Hf3Si3N8 (#6) was studied in HSE06@PBE, where its calculated VBM–CBM gap equals 3.4 eV.

In2BaSbP (#186) was studied in HSE06+D3(BJ) (remark: doubtful: the step to a band edge, which was taken from another method's bands, may not hold here), where its calculated min. direct gap equals 0.361 eV.

Within HSE06, AlYSi2O7 (#5) (cell parameters taken from YScSi2O7) is found to have a calculated min. direct gap of 5.865 eV.

In experiments on unstrained K2MgH4 (I4/mmm), the volume is 15.82 Å³/atom (diffraction). K2MgH4 (I4/mmm) (+2.4% biaxial strain in the (001) plane) was studied in PBE+D3(BJ), where its average volume per atom equals 16 Å^3/atom.

Within PET-OMat-S (machine-learned potential), MnZnO3 (#140) is found to have an average volume per atom of 10 Å^3/atom.

In the lab, Ge (Fd-3m) shows a = 5.66 Å. Within PBEsol, Ge is found to have an avg. NN distance r_NN of 2.457 Å, an a-axis lattice constant of 5.674 Å and an average nearest-neighbor distance at the 4-coordinate Ge site of 2.457 Å.

Within revPBE, Pb2MgS2Se (#71) is found to have an average volume per atom of 26 Å^3/atom.

Within r2SCAN, NbNaO3 (#160) (remark: doubtful) is found to have an avg. NN distance r_NN of 2.009 Å, a shortest O nearest-neighbour distance of 1.884 Å and a longest O–X distance (X = first-shell neighbor) of 2.095 Å.

Within r2SCAN, Ti2CaSrO6 (#123) (cell parameters taken from BaCaTi2O6) (remark: doubtful) is found to have a hole effective mass m_h* harmonically averaged over directions of 1.185 mₑ.

As measured, MgGeN2 (Pna21) has a band gap of 4.28 eV (film, optical transmittance). wurtzite-derived MgGeN2 (uniaxially strained by +3% along [010], zero transverse strain) was studied in HSE06@PBE, where its calculated VBM–CBM gap equals 3.8 eV.

Within r2SCAN, Ti3Ga (P4/mmm) is found to have a formation energy of -0.3 eV/atom.

TiFeBiPbO6 (#44) (biaxially strained by +2% in the (001) plane) was studied in r2SCAN, where its longest Bi–X distance (X = first-shell neighbor) equals 2.281 Å and its out-of-plane strain ε_⊥ for the (001) orientation equals -3.794 %.

TaScO4 (#36) (6 GPa) was studied in PBE, where its calculated VBM–CBM gap equals 3.9 eV.

LiGeTaO5 (C2/c) was studied in PBEsol (remark: doubtful), where its hole effective mass m_h* harmonically averaged over directions equals 3.640 mₑ.

Al2Lu5LaO12 (#8) was studied in SevenNet-0 (machine-learned potential) (remark: without LO-TO splitting), where its highest phonon wavenumber at q = 0 (without LO–TO splitting) equals 730 cm^-1.

BiNaO2 (#166) was studied in PBE, where its lowest zone-center optical phonon frequency (negative if imaginary) equals -114.9 cm^-1.

Within PBEsol, Cd6ZnS7 (Cm) (+3.38% shear strain between [100] and [010]) is found to have a conduction-band effective mass of 0.12 mₑ.

Within SevenNet-0 (machine-learned potential), ordered Si0.5Sn0.5 (#8) (under uniaxial strain of +1.5% in the [010] direction) is found to have an average volume per atom of 27 Å^3/atom.

In the lab, Zr0.5Ti0.5O2 (alloy, Pbcn) shows a band gap of 3.65 eV (diffuse reflectance at room temperature). Within PBEsol, ordered Zr0.5Ti0.5O2 (#30) is found to have a calculated min. direct gap of 3.137 eV.

When ScN (Fm-3m) is measured, the volume is 10.94 Å³/atom (diffraction). Within PBEsol, B1 ScN is found to have an average volume per atom of 11 Å^3/atom.

Within PBE+D3(BJ), ZnSnO2 (#99) is found to have an average volume per atom of 17 Å^3/atom.

Hf4CNS2 (#162) was studied in MACE-MPA-0 (machine-learned potential), where its Voigt–Reuss–Hill shear modulus equals 101.2 GPa, its E_VRH equals 253.8 GPa, its highest zone-center phonon frequency of the computed cell equals 512.5 cm^-1 and its energy per atom referenced to the P-3m1 atomic arrangement equals -11.41 meV/atom.

When Ba0.5Sr0.5TiO3 (alloy, Pm-3m) is measured, the optical gap is 3.2 eV (film, spin-coated at 8000 rpm on Si(100), annealed 850 C, reflectance Tauc plot). Within PBE+U, Ti2SrBaO6 (#38) is found to have a calculated VBM–CBM gap of 2.4 eV.

Within WC, β-Ge3N4 (#176) (biaxially strained by -1.2% in the (0001) plane) is found to have a hole effective mass m_h* harmonically averaged over directions of 1.745 mₑ.